Computed values

Y2CN2O2 (P-3m1); LDA; E<sub>f</sub>: -2.49 eV/atom
La4IrZn3 (P4/mmm); PBEsol; min. optical phonon freq. at Γ (imag. as negative): -28.06 1/cm
YCuS2 (P2/m); r²SCAN+D3(BJ); orientationally averaged electronic relative permittivity ε<sub>r</sub>,∞: 7.495; n<sub>∞</sub> (orientational average): 2.738
Pb<sub>2</sub>TaO<sub>4</sub> (I4/mmm), at 2 GPa; PBEsol; DOS near E<sub>F</sub> (about ±0.2 eV): 0.370 states/eV per atom
fluorite-type PtAl2 (Fm-3m), -2.4% uniaxial strain along [001]; PET-OMAD-S (machine-learned potential); volume per atom: 17.0 Å^3/atom; vs experimental value: unstrained PtAl2 (Fm-3m): volume = 17.20 Å³/atom (diffraction)
Ca<sub>5</sub>Pd (P-62m); r2SCAN; volumetric mass density: 2.530 g/cm^3; average nearest-neighbor distance ⟨d<sub>NN</sub>⟩: 3.389 Å; a: 6.587 Å; cell parameter along the c axis: 5.359 Å; ⟨d<sub>NN</sub>⟩ (Ca site, 12-fold coordination): 3.658 Å
SrAg2P2 (I4/mmm); r2SCAN; volume per atom: 20.1 Å^3/atom
ScAs3Se6 (R3m); HSE06+D3(BJ); calculated energy gap: 0.96 eV
WSe<sub>3</sub> (P2<sub>1</sub>/c); PBEsol; average distance from the Se site to its first coordination shell: 2.467 Å
ZrSe<sub>2</sub>Br<sub>2</sub> (C2/m), -1.2% (001) biaxial strain; MACE-MPA-0+D3(BJ) (machine-learned potential); min. optical phonon freq. at Γ (imag. as negative): 57.34 1/cm
CaMg<sub>2</sub>CdO<sub>4</sub> (Cmmm), +3% (001) biaxial strain; r²SCAN+D3(BJ)-ATM; energy difference ΔE with respect to the unstrained lattice: 18.14 meV atom⁻¹; average of the two in-plane principal stresses (tension taken as positive): 8.081 GPa
Zn2SeTe (R-3m); LDA; DOS near E<sub>F</sub> (about ±0.2 eV): 0.336 states/eV per atom; average Fermi velocity: 6.362 10⁵ m/s